Computed values

At the rev-vdW-DF2 level, cubic tungsten(IV) sulfide (Pa-3) shows a ρ of 8.031 g cm⁻³, a mean NN distance of 2.421 angstrom, a lattice parameter a of 5.897 angstrom and a shortest W nearest-neighbor distance of 2.421 angstrom. Measurements on WS2 (tungstenite, hexagonal, P63/mmc) find a density of 7.5 g/cm³ (283 K).

At the GLLB-SC level, a sheet of BiGa2SbTe6 (biaxially strained in plane by +3%) shows a hole eff. mass (directional harmonic avg.) of 0.547 m₀.

According to DFT (PBE), rhombohedral gadolinium orthoaluminate (R-3c) (+2% [1-100] uniaxial strain) has a largest on-site spin moment of 6.780 μB. When unstrained GdAlO3 (Pnma) is measured, the ordered moment is 6.1 μB (for Gd, below 0.83 of the Néel temperature, neutron diffraction).

At the PET-OMat-S+D3(BJ) (machine-learned potential) level, pyrochlore yttrium zirconate (-1.6% equibiaxial strain in (001)) shows a V/N of 13 A^3/atom.

At the r2SCAN+rVV10 level, hexagonal molybdenum(IV) telluride (at a pressure of 0.5 GPa) shows a calculated band gap of 0.8 eV. Measurements on MoTe2 (2H hexagonal, P63/mmc) at ambient pressure find a band gap of 0.83 eV.

According to LAK, orthorhombic AuPd (Imma) (remark: doubtful) has a density of states within about 0.4 eV of the Fermi energy of 0.578 states/eV per atom.

According to GFN1-xTB (tight binding), trigonal AlAsInP (P3m1) (+1% equibiaxial strain in (0001)) has a V/N of 24 A^3/atom.

At the DFT (r2SCAN) level, cubic barium metastannate (Pm-3m) shows a calculated Eg^dir of 1.941 eV. In the lab, it shows a smallest direct gap of 3.1 eV (cubic perovskite, single crystal, optical transmission).

According to DFT (PBEsol), orthorhombic CNNb2 (Amm2) has a V/N of 11 A^3/atom.

According to DFT (PBEsol), cubic praseodymium(III) nitride (Fm-3m) (+1% equibiaxial strain in (001)) has a net magnetic moment μ of 0.9 μB per atom.

According to WC, 2H delafossite copper indium oxide (-2.4% equibiaxial strain in (0001)) has a calculated band gap of 0.4 eV.

According to SevenNet-0 (machine-learned potential), LiAgCuSe2 (C2/m) has a polycrystalline shear modulus in the Voigt-Reuss-Hill approximation of 14.64 GPa and an E_Hill of 39.61 GPa.

At the HSE06@PBE level, Cd3SeTe2 (P3m1) (P3m1 order with 17% unlike pairs) shows a calculated Eg^dir of 1.047 eV.

At the DFT (r2SCAN) level, hexagonal ReSSe (P-6m2) shows a density of states within about 0.2 eV of the Fermi energy of 0.824 states/eV per atom.

According to SCAN, hexagonal Au5Rb (P6/mmm) has a density of states within about 0.2 eV of the Fermi energy of 0.214 states/eV per atom.

According to PET-MAD-S 1.6+D3(BJ) (machine-learned potential), tetragonal germanium disulphide (P4_2/nmc) (-4.5% biaxial (001) strain at constant perpendicular cell length) has an elastic strain energy of 42.46 meV per atom and an average in-plane stress (σxx + σyy)/2 (tensile > 0) of -7.480 GPa.

According to r2SCAN+rVV10, cubic La2Mn2O7 (Fd-3m) (fixed Y2Mn2O7 cell) has an average electron effective mass of 1.06 m₀.

According to DFT (PBEsol), rutile-type palladium difluoride (P4_2/mnm) has a V/N of 13 A^3/atom. Measurements on it find a volume of 13.64 Å³/atom (diffraction).

At the DFT (r2SCAN) level, hexagonal ClCs6IS2 (P-6m2) shows a calculated Eg^dir of 2.219 eV.

At the PET-OMat-S (machine-learned potential) level, Sr2ZrTiO6 (I4/m) shows a V/N of 13 A^3/atom.

According to DFT (PBE), C54 titanium disilicide (Fddd) has a density of states within about 0.2 eV of the Fermi energy of 0.364 states/eV per atom.

According to r2SCAN+rVV10, Li2ZnNb2O7 (I4/mmm) has an average electron effective mass of 0.77 m₀.

According to DFT (PBEsol), tetragonal Ca4OPSb (I4mm) has a hole eff. mass (directional harmonic avg.) of 0.332 m₀.

At the PBE+D3(BJ) level, orthorhombic ordered Mo0.75W0.25S2 (Pmm2) (-0.8% equibiaxial strain in (010)) shows a lattice parameter a of 3.125 angstrom, a lattice parameter b of 12.12 angstrom, a unit cell dimension c of 5.412 angstrom, a ρ of 5.900 g cm⁻³, a mean NN distance of 2.395 angstrom and a minimum first-shell distance around Mo of 2.394 angstrom.

According to DFT (PBE), monoclinic CHfN2Zr2 (C2) (+3.6% [010] uniaxial strain) has a V/N of 13 A^3/atom.

According to GW (G₀W₀@PBE), tetragonal HfO4Sn (P-4m2) (fixed HfTiO4 cell) has a calculated band gap of 3.4 eV.

According to DFT-LDA, In8Te3Se2S3 (P4mm) (remark: doubtful: it includes the strain energy of another functional's geometry) has a formation enthalpy of -0.2 eV per atom.

According to MACE-MPA-0 (machine-learned potential), trigonal BiIn2LuO6 (P-3m1) has a polycrystalline shear modulus in the Voigt-Reuss-Hill approximation of 51.62 GPa, an E_Hill of 138.1 GPa, a C11 of 210.8 GPa, a C12 of 124.5 GPa, a C13 of 104.0 GPa and a C33 of 195.0 GPa.

At the DFT (PBEsol) level, tetragonal ordered Sn0.25Si0.75 (P-4m2) ([100], [001] shear strain component = +1.8%) shows a mean NN distance of 2.427 angstrom, a minimum first-shell distance around Si of 2.383 angstrom and a longest center-to-vertex distance in the Si coordination polyhedron of 2.566 angstrom.

At the PBE+D3(BJ) level, TaWMo2Se8 (Cm) shows a minimum first-shell distance around Ta of 2.565 angstrom and a longest center-to-vertex distance in the Ta coordination polyhedron of 2.568 angstrom.

According to MACE-MPA-0 (machine-learned potential), tetragonal HfO8Si2Sn (I-4m2) has a bulk modulus of 205 GPa.

At the DFT (r2SCAN) level, RbNaLi2O2 (Pmn21) (+2.4% uniaxial strain along [001]) shows a hole eff. mass (directional harmonic avg.) of 2.206 m₀.